Computed values

Task: estimate the PBEsol result for TiTaGe2 (space group Pmm2).
Answer: V/N 16.1 Å³ per atom

Q: What does LDA give for scandium niobate (ScNbO4) (space group P-4m2) (external pressure of 6 GPa)?
A: The calculated direct gap E_g,dir is 2.128 eV.
When ScNbO4 (P2/c) is measured, the optical gap is 4.8 eV (from a fit with excitons, not a Tauc plot, at room temperature, by diffuse reflectance, on a powder).

Q: What does WC give for PbCd2SSe2 (space group P-3m1) (remark: without LO-TO splitting)?
A: The highest phonon wavenumber at q = 0 (without LO–TO splitting) is 219 cm-1.

Task: estimate the PBE result for GaScSi2O7 (space group C2).
Answer: isotropic shear modulus μ (Hill approximation) 68.67 GPa, modulus of elasticity (Hill average) 180.3 GPa, ν_H 0.313, longitudinal sound velocity v_l (polycrystalline) 8.123 km/s and polycrystalline shear wave velocity 4.240 km/s

Q: What does PET-OMat-S (machine-learned potential) give for awaruite (Ni3Fe) ((001)-plane biaxial strain: -1.5%)?
A: The V/N is 10.8 Å³ per atom.
Experiment gives unstrained Ni3Fe (Pm-3m) a volume of 11.14 Å³/atom (diffraction).

Q: What does HSE06 give for lead zirconate (PbZrO3) (space group P4mm)?
A: The calculated band-gap energy is 3.25 eV.

Task: estimate the PBE result for chalcopyrite silver gallium sulfide ((001)-plane biaxial strain: -1%).
Answer: unit-cell edge length a 5.714 Å, c 10.76 Å, calculated density 4.569 g/cm^3, avg. NN distance r_NN 2.373 Å, shortest Ag–neighbor distance in the first coordination shell 2.551 Å and d_max from Ag to its first coordination shell 2.551 Å
As measured, unstrained AgGaS2 (chalcopyrite, I-42d) has a = 5.755, c = 10.28 Å (298 K) and a density of 4.72 g/cm³ (X-ray).

Task: estimate the PBE result for rock-salt potassium fluoride.
Answer: calculated band-gap energy 6.25 eV
In experiments on KF (Fm-3m), the band gap is 10.9 eV.

Task: estimate the PBEsol result for SrPbTi2S6 (space group P4/mmm) (external pressure of 2 GPa).
Answer: dilatation ΔV/V -2.222 %

Task: estimate the SevenNet-l3i5 (machine-learned potential) result for KHgCl3 (space group Pm-3m) (remark: without LO-TO splitting).
Answer: highest phonon wavenumber at q = 0 (without LO–TO splitting) 215 cm-1

Q: What does PET-OMat-S (machine-learned potential) give for hexagonal neodymium oxide?
A: The V/N is 15.7 Å³ per atom.
Experiment gives Nd2O3 (P321) a volume of 15.35 Å³/atom (diffraction).

Task: estimate the PBE result for Fe9Pt2Ge (space group Cmmm) (-1.5% [100] uniaxial strain, lateral dimensions fixed).
Answer: calculated band-gap energy 0.00 eV